First-principles data

Compound & Symmetry & Case & Method & Average volume per atom [Å^3/atom] & experimental value \\
\hline
LaNdH$_{6}$ & R$\bar{3}$m, #166 & (0001) biaxial strain, ε = +0.75% & PET-OMat-S (machine-learned potential) & 10.5 & - \\
3C-SiC & F-43m & +0.75% uniaxial strain along [110] & PET-MAD-S 1.6+D3(BJ) (machine-learned potential) & 10.3 & unstrained SiC (F-43m): volume 10.35 Å³/atom (diffraction) \\
FeCoPdNi & Pmmm, #47 & - & GGA-PBEsol & 11.8 & - \\
WZ GaAs & - & - & PBE+D3(BJ) & 22.9 & GaAs (F-43m): volume 22.59 Å³/atom (diffraction) \\
Rb$_{2}$Cu$_{3}$S$_{4}$ & Fmmm, #69 & - & r²SCAN & 24.0 & - \\
LiCoOSe & R3m & at 4.5 GPa & PBE+U & 12.1 & - \\
MgZn$_{2}$O$_{3}$ & Cmc2$_{1}$, #36 & Cmc21-type order, 44% pairs of dissimilar atoms & rigid-ion Morse (force field) & 11.8 & - \\
Bi$_{4}$Te$_{2}$Se & R$\bar{3}$m, #166 & - & GGA-PBEsol & 32.3 & - \\
Mn$_{2}$FeTe$_{3}$ & R$\bar{3}$c, #167 & - & CHGNet 0.3.0 (machine-learned potential) & 20.7 & - \\
N-phase NaNbO$_{3}$ & - & - & MACE-MPA-0 (machine-learned potential) & 12.6 & volume 11.93 Å³/atom (84 K, diffraction) \\
Tl$_{2}$Y$_{2}$S$_{3}$O & Pm, #6 & (001) biaxial strain, ε = -2% & PET-MAD-S 1.6 (machine-learned potential) & 24.1 & - \\
CeOS & F-43m & - & SevenNet-0 (machine-learned potential) & 18.5 & - \\
Y$_{3}$AlN$_{4}$ & Cmmm, #65 & - & CHGNet 0.3.0 (machine-learned potential) & 13.5 & - \\
Co4GeSi & P-6m2 & - & GGA-PBEsol & 10.7 & - \\
Zr$_{5}$Bi$_{3}$As & P6$_{3}$/mcm, #193 & - & MACE-MPA-0 (machine-learned potential) & 22.4 & - \\
InBN2 & P3m1 & - & MACE-MPA-0 (machine-learned potential) & 10.5 & - \\